Simulation summary

[PBEsol] monoclinic Rb4IrO4 (space group C2/m), on the lattice of Cs4IrO4 (remark: without LO-TO splitting): highest-frequency Γ mode without LO–TO splitting = 670 1/cm
[MACE-MPA-0 (machine-learned potential)] tetragonal Ni3ZnAl2 (space group P4/mmm) (remark: without LO-TO splitting): highest-frequency Γ mode without LO–TO splitting = 319 1/cm
[PBEsol] orthorhombic CaPd2AsP3 (space group Imm2), -1.2% biaxial strain in the (001) plane (remark: without LO-TO splitting): highest-frequency Γ mode without LO–TO splitting = 526 1/cm
[SevenNet-0 (machine-learned potential)] Cu3Au-type PtCu3, -1.2% biaxial strain in the (001) plane (remark: without LO-TO splitting): highest-frequency Γ mode without LO–TO splitting = 222 1/cm
[HSE06] tetragonal CaCo2SiP (space group I4mm) (remark: without LO-TO splitting): highest-frequency Γ mode without LO–TO splitting = 411 1/cm
[rVV10] trigonal Ti2SnSe6 (space group P-3m1), on the lattice of Hf2SnSe6 (remark: without LO-TO splitting): highest-frequency Γ mode without LO–TO splitting = 238 1/cm
[HSE06] scheelite-type YVO4 (remark: without LO-TO splitting): highest-frequency Γ mode without LO–TO splitting = 876 1/cm [experiment: highest zone-centre phonon = 828 cm⁻¹ (Raman scattering)]
[optB88-vdW] tetragonal InSn (space group P4/mmm), +2% uniaxial strain along [100] (remark: doubtful: the k-mesh, or the interpolation on it, may be too coarse; without LO-TO splitting): highest-frequency Γ mode without LO–TO splitting = 84 1/cm
[PET-OMat-S (machine-learned potential)] tetragonal Pb2ScNbO6 (space group P4/mmm) (remark: without LO-TO splitting): highest-frequency Γ mode without LO–TO splitting = 715 1/cm
[PBEsol] cubic Ag3VTe4 (space group P-43m) (remark: without LO-TO splitting): highest-frequency Γ mode without LO–TO splitting = 256 1/cm
[HSE06] trigonal Sr3Ti2PbO9 (space group P-3m1) (remark: without LO-TO splitting): highest-frequency Γ mode without LO–TO splitting = 830 1/cm
[HSE06] rhombohedral RbLi2SbBr6 (space group R-3), -0.8% biaxial strain in the (0001) plane (remark: without LO-TO splitting): highest-frequency Γ mode without LO–TO splitting = 262 1/cm
[rVV10] rhombohedral Li2TiI6 (space group R-3) (remark: without LO-TO splitting): highest-frequency Γ mode without LO–TO splitting = 257 1/cm
[PBEsol] tetragonal BaO2 (space group I4/mmm), -1% uniaxial strain along [100] (remark: without LO-TO splitting): highest-frequency Γ mode without LO–TO splitting = 919 1/cm [experiment: unstrained BaO2 (I4/mmm): highest zone-centre phonon = 843 cm⁻¹ (powder, Raman)]
[PBEsol] tetragonal HgAl2Se4 (space group P-42m) (remark: without LO-TO splitting): highest-frequency Γ mode without LO–TO splitting = 390 1/cm
[r²SCAN] tetragonal CaHfV2O8 (space group I-4m2) (remark: without LO-TO splitting): highest-frequency Γ mode without LO–TO splitting = 925 1/cm
[PET-OMat-S (machine-learned potential)] monoclinic Hf2ZrIr6Pt3 (space group C2/m), +1.5% biaxial strain in the (001) plane (remark: without LO-TO splitting): highest-frequency Γ mode without LO–TO splitting = 204 1/cm
[r²SCAN] rhombohedral MgCd4S3Te2 (space group R3m), on the lattice of MgZn4S3Te2 (remark: without LO-TO splitting): highest-frequency Γ mode without LO–TO splitting = 386 1/cm
[r²SCAN] tetragonal TiCo4Ag3 (space group I4/mmm) (remark: doubtful; without LO-TO splitting): highest-frequency Γ mode without LO–TO splitting = 271 1/cm
[PBEsol] tetragonal Pd2AuCu3 (space group P4/mmm) (remark: without LO-TO splitting): highest-frequency Γ mode without LO–TO splitting = 221 1/cm
[PET-MAD-S 1.6 (machine-learned potential)] orthorhombic LaNiO3 (space group Imma), +1.5% shear strain between [010] and [001] (remark: without LO-TO splitting): highest-frequency Γ mode without LO–TO splitting = 597 1/cm
[HSE06] cubic perovskite BaMoO3 (space group Pm-3m), -1% uniaxial strain along [001] (remark: without LO-TO splitting): highest-frequency Γ mode without LO–TO splitting = 570 1/cm
[SevenNet-l3i5 (machine-learned potential)] cubic Zr3TiC (space group Pm-3m) (remark: without LO-TO splitting): highest-frequency Γ mode without LO–TO splitting = 403 1/cm
[PBEsol] tetragonal Ga2AlBN4 (space group P-42m) (remark: without LO-TO splitting): highest-frequency Γ mode without LO–TO splitting = 752 1/cm